Simulation summary

r2SCAN+D3(BJ) gives ScSi2 (space group Cmcm) an enthalpy of formation of -0.6 eV/atom.

PET-OMat-S (machine-learned potential) predicts that Ba4FeCuO6 (space group C2/m) has a V/N of 18 Å³/atom.

HSE06 gives Cs2RbK3At6 (space group Cm) a calculated band-gap energy of 3.9 eV.

PET-OMAD-S (machine-learned potential) predicts that Cd2Zn4Se3Te3 (space group P3m1) has an enthalpy of formation of -0.5 eV/atom.

LDA gives Rh2CdCu3 (space group Cmmm) a density of states N(E) averaged over approximately EF ± 0.2 eV of 0.973 states/eV per atom.

MACE-MPA-0 (machine-learned potential) predicts that Nb4TiMo (space group P-3m1) has an enthalpy of formation of 0.0 eV/atom.

rVV10 predicts that RhInBr6 (space group C2) has a bulk modulus K of 20 GPa.

HSE06 predicts that Sn2Pb2S2TeSe (space group Pm) (+2.4% strain along [100], no Poisson relaxation) has a calculated Eg (direct) of 1.358 eV.

SevenNet-l3i5 (machine-learned potential) gives TiIrCoIn (space group F-43m) (using the ScIrCoIn cell parameters) (remark: without LO-TO splitting) a highest Γ-point phonon frequency of 157 cm^-1.

r2SCAN+D3(BJ) predicts that CuSe2O5 (space group C2/c) (remark: not the ground state) has a largest local magnetic moment (spin contribution) of 0.671 Bohr magnetons. Experimentally, CuSe2O5 (C2/c) has an ordered moment of 0.52 μB (for Cu, at 6 K, by neutron diffraction, on a single crystal).

revTPSS gives PbMgSnS3 (space group Imm2) (remark: doubtful: the gap is so narrow that the bands may be inverted) a me* of 0.24 m₀.

HSE06 gives Sr4CdPbP2As2 (space group Pm) a calculated Eg (direct) of 1.291 eV and a direction-averaged hole mass mh (harmonic mean) of 0.315 m₀.

HSE06 predicts that V2WSi6 (space group C222) has a density of states N(E) averaged over approximately EF ± 0.2 eV of 0.259 states/eV per atom.

r2SCAN predicts that Al4Ga4P3As4Sb (space group Pm) has a me* of 0.18 m₀.

SevenNet-l3i5 (machine-learned potential) gives CuAl2Si (space group P6_3/mmc) (remark: doubtful: it relaxed to a cell whose proportions differ from the given one's by over 8%) a bulk modulus K of 67 GPa.

PET-OMAD-S (machine-learned potential) predicts that Al4CuIr (space group I422) has a bulk modulus K of 125 GPa.